Hf2ZrNbS8 (space group P3m1), uniaxial [1-100] strain of +1.6%, laterally clamped by HSE06+D3(BJ) (remark: doubtful: the run may have ended in a false, metastable or unconverged electronic or spin state) => near-Fermi-level density of states (DOS, window half-width ≈ 0.4 eV) 0.154 states/eV per atom
Y3Lu3Al2N (space group Fmm2) by HSE06 => formation energy -0.61 eV atom⁻¹
BaV2PbO6 (space group P4/mmm) by WC => net magnetic moment μ 0.08 Bohr magnetons per atom
Pb3Si3N8 (space group P-6), -0.8% biaxial strain in the (0001) plane by MS1 => average volume per atom 13.7 Å³/atom
Ru2CoNiAl4 (space group P4mm) by PBEsol => stiffness matrix element C33 337.7 GPa, stiffness matrix element C44 125.5 GPa, ν_VRH 0.266, longitudinal wave speed cL in a polycrystal 6.937 km/s, vt (polycrystal) 3.916 km/s, Debye temperature from elastic constants 560.3 K
LaSH (space group P-6m2), at 12 gigapascals by WC => hole effective mass (harmonic mean over directions) 0.390 mₑ
Co6CuAg (space group Pmm2), at 7.5 gigapascals by r2SCAN => net magnetic moment μ 1.40 Bohr magnetons per atom
TlGaF6 (space group R-3), (0001) plane strained biaxially by +3%, remaining dimensions unchanged by HSE06 => average nearest-neighbor distance 1.936 angstrom, minimum first-shell distance around Tl 2.166 angstrom, longest center-to-vertex distance in the Tl coordination polyhedron 2.166 angstrom
HfPtS3Te (space group P3m1), under uniaxial strain of +4.5% in the [0001] direction by TPSS => theoretical electronic band gap 0.37 eV
YGaSnSi (space group P4/mmm), keeping the YGaSiGe lattice by HISS+SOC (remark: doubtful: the k-mesh, or the interpolation on it, may be too coarse) => near-Fermi-level density of states (DOS, window half-width ≈ 0.2 eV) 0.395 states/eV per atom
Fe2Si (space group P-62m), at 3 GPa by r2SCAN => near-Fermi-level density of states (DOS, window half-width ≈ 0.2 eV) 0.490 states/eV per atom, degree of spin polarisation around EF -62.93 %, largest single-site spin moment (m_max) 2.544 Bohr magnetons
Mg2ZrAu (space group I4/mmm) by EAM (force field) (remark: doubtful: it relaxed to a cell whose proportions differ from the given one's by over 8%) => isotropic shear modulus μ (Hill approximation) 23.27 GPa, Hill-averaged Young's modulus 64.41 GPa, stiffness matrix element C11 155.3 GPa, stiffness matrix element C12 43.59 GPa, stiffness matrix element C13 89.09 GPa, stiffness matrix element C33 92.02 GPa
orthorhombic SrSnO3 (space group Pnma) by evGW0@r2SCAN => theoretical electronic band gap 4.17 eV; vs expt.: band gap = 4.16 eV
YMn2SnSi (space group I4mm) by MVS => near-Fermi-level density of states (DOS, window half-width ≈ 0.4 eV) 0.612 states/eV per atom, largest single-site spin moment (m_max) 3.217 Bohr magnetons
In6Te2Se3S (space group P3m1) by r2SCAN+D3(BJ) => average electron effective mass 0.12 mₑ
NiAuIn3 (space group P2/m) by PBEsol => near-Fermi-level density of states (DOS, window half-width ≈ 0.2 eV) 0.319 states/eV per atom
Zr4Co5Ag3Sn4 (space group P-43m) by PBEsol => formation energy -0.24 eV atom⁻¹
BeZn4Te5 (space group I-4) by PBEsol => crystallographic density Dx 5.662 g/cm³, average nearest-neighbor distance 2.531 angstrom, lattice parameter a 9.441 angstrom, unit-cell parameter c 5.980 angstrom, mean Zn-site bond distance (CN = 4) 2.625 angstrom
Fe3Si (space group Fm-3m), uniaxial [111] strain of -4.5%, laterally clamped by HSE06 => near-Fermi-level density of states (DOS, window half-width ≈ 0.2 eV) 0.263 states/eV per atom, degree of spin polarisation around EF -11.70 %, largest single-site spin moment (m_max) 2.905 Bohr magnetons; vs expt.: unstrained Fe3Si (D03, Fm-3m): ordered moment = 2.3 μB (for Fe, B site, approximate, neutron diffraction)
AgNi2AsO6 (space group R3), FM by r2SCAN => average volume per atom 10.3 Å³/atom
InAlNSb (space group P3m1) by LDA => formation energy -0.09 eV atom⁻¹
LaY2Lu3O9 (space group Cm) by MACE-MPA-0 (machine-learned potential) => formation energy -3.68 eV atom⁻¹
scheelite LuPO4 by PET-OMat-S (machine-learned potential) => average volume per atom 10.5 Å³/atom; vs expt.: LuPO4 (I41/amd): volume = 11.45 Å³/atom (diffraction)
RhSbS (space group Pmn2_1), keeping the RhAsS lattice by sX-LDA => theoretical minimum direct band gap 1.182 eV
Sr4Hf3O10 (space group I4/mmm), ε_biax = -1% in the (110) plane by r2SCAN => theoretical minimum direct band gap 4.476 eV
Cd3ZnS2Se2 (space group R-3m) by N12 (remark: doubtful: it includes the strain energy of another functional's geometry) => formation energy -0.37 eV atom⁻¹
Hg2SeTe (space group R3m) by B1WC => theoretical electronic band gap 0.00 eV
Ag2LiSbTe4 (space group I-42m) by rMS-RPBEl (remark: doubtful: the gap is so narrow that the bands may be crossed or inverted) => theoretical electronic band gap 0.11 eV
Y2TiIrSi2 (space group P-4m2), keeping the Y2TiCoSi2 lattice by OFR2 => near-Fermi-level density of states (DOS, window half-width ≈ 0.2 eV) 1.067 states/eV per atom
Ta8Co (space group I4/mmm) by LDA => near-Fermi-level density of states (DOS, window half-width ≈ 0.2 eV) 0.899 states/eV per atom
Rb2I3BrF2 (space group Amm2), ordered, space group Amm2, 0% unlike pairs by r2SCAN (remark: doubtful) => hole effective mass (harmonic mean over directions) 1.030 mₑ
V2TeSe6 (space group P-31m), keeping the Sn2TeSe6 lattice by HSE12 => net magnetic moment μ 0.39 Bohr magnetons per atom